Simulation summary

| Compound | Symmetry | Case | Method | Remark | Result | observed |
|---|---|---|---|---|---|---|
| cubic BTO | Pm-3m | - | GW (G0W0@PBE) | - | calculated E_gap 3.02 eV | band gap = 3.41 eV (thermal gap from high-temperature equilibrium conductivity (above 600 C), conductivity minimum vs PO2) |
| ordered Sn0.5Si0.5O2 | C2 | ε_[010] = +1.6%, uniaxial | DFT (PBEsol) | - | electron effective mass 0.63 m_e | - |
| 2H-tin(IV) sulfide | P-3m1 | - | HSEsol | - | calculated E_gap 1.81 eV | band gap = 2.21 eV (single crystal, grown by chemical vapor transport) |
| 2H-molybdenum ditelluride | P63/mmc | +1.5% isotropic strain within the (0001) plane | rev-vdW-DF2 | - | V/N 25.9 A^3/atom | unstrained MoTe2 (P63/mmc): volume = 24.96 Å³/atom (diffraction) |
| IrNiCu | P3m1 | - | DFT-LDA | - | electronic density of states near the Fermi level (within about 0.2 eV) 1.254 states/eV per atom; average electron speed at the Fermi level 2.678 10⁵ m/s; electron spin polarization in an energy window around EF -16.38 %; max. atomic spin moment ms 0.453 μB | - |
| WMoO6 | Amm2 | at 6 GPa | DFT (PBE) | - | V/N 13.9 A^3/atom | - |
| ScB7N8 | Imm2 | - | PBE+D3(BJ) | - | mass density 2.541 g/cc; mean nearest-neighbor separation 1.497 angstrom; a 2.605 angstrom; b lattice parameter 24.95 angstrom; c 4.678 angstrom; average nearest-neighbor distance at the 3-coordinate Sc site 1.744 angstrom | - |
| Ge2SiN4 | Cc | - | DFT (r2SCAN) | - | V/N 10.7 A^3/atom | - |
| CaMgOS | P21/m | Pm atomic arrangement with 50% mixed pairs | MACE-MPA-0+D3(BJ) (machine-learned potential) | - | energy relative to the ordered R3m structure -14.64 meV/atom | - |
| Ag5AuIn2 | C222 | ε_[010] = -0.8%, uniaxial | DFT (PBEsol) | - | a 5.832 angstrom; b lattice parameter 8.307 angstrom; c 5.848 angstrom; mass density 11.32 g/cc; mean nearest-neighbor separation 2.916 angstrom; minimum distance from Ag to its nearest neighbors 2.916 angstrom | - |
| ordered Mg0.5Cd0.25Zn0.25O | P3m1 | +1.2% isotropic strain within the (11-20) plane | PET-OMat-S (machine-learned potential) | - | V/N 13.6 A^3/atom | - |
| chalcopyrite MgSiN2 | I-42d | +3% uniaxial strain along [110], other dimensions held | PET-OMAD-S+D3(BJ) (machine-learned potential) | - | strain energy 8.893 meV/atom; uniaxial stress σ (positive in tension) 8.887 GPa | - |
| Bi6Te5Se | P3m1 | - | DFT-LDA | doubtful: the gap is so narrow that the bands may be crossed or inverted | calculated Eg^dir 0.159 eV | - |
| MnFe3PdNi3 | P4mm | ε_[110] = -0.5%, uniaxial | PET-OMat-S (machine-learned potential) | - | V/N 12.1 A^3/atom | - |
| GeZr2O6 | C222 | - | DFT (PBE) | - | formation energy -2.67 eV atom⁻¹ | - |
| zirconium mononitride (ZrN) | P63/mmc | ε_[0001] = -1%, uniaxial | rev-vdW-DF2 | - | V/N 12.1 A^3/atom | unstrained ZrN (Fm-3m): volume = 11.99 Å³/atom (diffraction) |